Simulation summary

At the r2SCAN level, Ta7Pt (I4/mmm) shows a minimum optical phonon frequency ω_min at the Γ point (imaginary modes negative) of 101.8 cm-1. According to r2SCAN, TiVO3 (R3c) (remark: not the ground state) has a net magnetic moment μ of 0.60 μB/atom. At the r2SCAN level, Ga2Al2AsP3 (P3m1) shows a D_calc of 3.569 g/cm^3, an avg. NN distance r_NN of 2.381 Å, a lattice constant a of 3.892 Å, a c lattice constant of 12.81 Å and an average nearest-neighbor distance at the 4-coordinate P site of 2.379 Å. At the LAK level, LaAg2Al2 (I4/mmm) (at 1.5 GPa) shows a V/N of 22.1 Å³ per atom. At the HSE06 level, KAgSe (P4/nmm) shows a computed bandgap energy of 1.37 eV. At the PBEsol+D3 level, Zn2Ge2P3Sb (C2) shows a hole eff. mass (directional harmonic avg.) of 0.141 m_e. At the r2SCAN level, Pt2Co3 (R-3m) shows a V/N of 12.9 Å³ per atom. According to HSE06, K2Ag2ZrSe4 (C2/m) has a computed E_g^dir of 0.854 eV. At the PBEsol level, CrFe4Ni (F-43m) (remark: doubtful) shows a net magnetic moment μ of 0.94 μB/atom. According to LDA, Ti2SiC (P4/mmm) has an elastic stiffness constant C13 of 69.24 GPa, an elastic stiffness constant C33 of 392.8 GPa, an elastic stiffness constant C44 of 56.36 GPa, a Voigt-Reuss-Hill Poisson ratio ν_VRH of 0.281, a speed of sound (longitudinal, polycrystalline) of 8.189 km s⁻¹ and a transverse wave speed c_T in a polycrystalline solid of 4.518 km s⁻¹. At the HISS level, LiSrRhF6 (P312) shows a computed E_g^dir of 6.126 eV, a Hill-averaged shear modulus G_H of 26.23 GPa, a Hill-averaged Young's modulus of 68.95 GPa, an elastic stiffness constant C11 of 90.24 GPa, an elastic stiffness constant C12 of 42.27 GPa and an elastic stiffness constant C13 of 50.13 GPa. According to mBJ, CdHe2HfF6 (Fm-3m) (same cell size and shape as CdHe2TiF6) has a computed bandgap energy of 9.52 eV. According to bond-order (force field), ordered Zn0.5Cd0.5Te (P-4m2) (superlattice period 3 + 3) has a V/N of 30.6 Å³ per atom. At the r2SCAN+D3(BJ) level, V2Te (P4/nmm) (same cell size and shape as Ta2Te) shows an avg. NN distance r_NN of 2.462 Å and an average first-shell bond length around the V site of 2.921 Å. At the r2SCAN+D3(BJ)+SOC level, Hf2TeSeS8 (P-1) shows a conduction-band effective mass of 0.22 m_e. At the HSE06 level, LaAuSb (P63mc) shows a V/N of 27.0 Å³ per atom. As measured, LaAuSb (P63/mmc) has a volume of 26.13 Å³/atom (295 K, diffraction). According to GW (G0W0 from r2SCAN), Ga2Al3P4As (Imm2) (at 4 GPa) has a computed E_g^dir of 2.303 eV. According to PBEsol+DMFT, Sr2MnSnO6 (I4/m) (+2.4% biaxial strain in the (001) plane, other dimensions held) has a computed bandgap energy of 1.96 eV. At the PBEsol level, PbCdSe2 (R3m) shows a V/N of 32.6 Å³ per atom. According to SevenNet-l3i5 (machine-learned potential), Hf2Mn3Fe (R-3m) (-1% uniaxial strain parallel to [0001]) has a minimum optical phonon frequency ω_min at the Γ point (imaginary modes negative) of 99.03 cm-1. At the optPBE-vdW level, ordered Sr0.5Ca0.5Ag (Fm-3m) shows a formation energy of -0.35 eV/atom. At the optPBE-vdW level, NbSnS4 (P2/m) shows a V/N of 22.9 Å³ per atom. According to r2SCAN, Cd5ZnS5Se (P3m1) has a minimum optical phonon frequency ω_min at the Γ point (imaginary modes negative) of 25.53 cm-1, a mean phonon thermal conductivity κ_ph at a temperature of 300 K of 9.380 W m⁻¹ K⁻¹, an in-plane (⊥ c) lattice thermal conductivity at room temperature of 10.44 W m⁻¹ K⁻¹ and a lattice thermal conductivity (κ_xx + κ_yy + κ_zz)/3 at room temperature with one isotope per element of 9.768 W m⁻¹ K⁻¹. At the EV93 level, PrMnSi (P4/nmm) (same cell size and shape as PrRhSi) shows an electronic density of states near the Fermi level (within about 0.2 eV) of 1.794 states/eV per atom, a spin polarisation in the vicinity of the Fermi level of 36.20 % and a largest on-site spin moment of 2.061 μB. When unstrained PrMnSi (Pmmn) is measured, the ordered moment is 2.86 μB (for Mn, 2 K, neutron powder diffraction). At the HSE06 level, Sr5N2S2 (C2/m) shows a Debye temperature derived from elastic moduli of 295.8 K. According to HSE06, ordered Sc0.5Ga0.5N (Cm) (-2% uniaxial strain parallel to [010]) has a minimum optical phonon frequency ω_min at the Γ point (imaginary modes negative) of 135.8 cm-1. At the MACE-MPA-0 (machine-learned potential) level, Ir2Te (P63/mmc) (remark: doubtful: it relaxed to a cell whose proportions differ from the given one's by over 8%) shows an elastic stiffness constant C44 of 58.25 GPa, a Voigt-Reuss-Hill Poisson ratio ν_VRH of 0.371, a speed of sound (longitudinal, polycrystalline) of 3.710 km s⁻¹, a transverse wave speed c_T in a polycrystalline solid of 1.682 km s⁻¹ and a Debye temperature derived from elastic moduli of 212.2 K. According to HSE06, NiAs-type MgO (P63/mmc) has a computed E_g^dir of 6.250 eV. In experiments on MgO (Fm-3m), the band gap is 7.7 eV (approximate). According to optB88-vdW, rock salt YN (-3% uniaxial strain parallel to [001]) (remark: doubtful: the gap is so narrow that the bands may be crossed or inverted) has a computed bandgap energy of 0.03 eV. In experiments on unstrained YN (Fm-3m), the band gap is 1.5 eV. According to PBEsol, KTl2TaSe4 (I-42m) has a hole eff. mass (directional harmonic avg.) of 0.516 m_e, a Hill-averaged shear modulus G_H of 5.41 GPa, a Hill-averaged Young's modulus of 14.95 GPa, an elastic stiffness constant C11 of 52.92 GPa, an elastic stiffness constant C12 of 9.59 GPa and an elastic stiffness constant C13 of 9.06 GPa. According to LDA, PbGe3 (R3m) (remark: without LO-TO splitting) has a highest-frequency Γ mode without LO–TO splitting of 263 cm-1. According to PBEsol, RbMgTlF4 (I4mm) (+2.4% biaxial strain parallel to (001)) has a V/N of 16.7 Å³ per atom.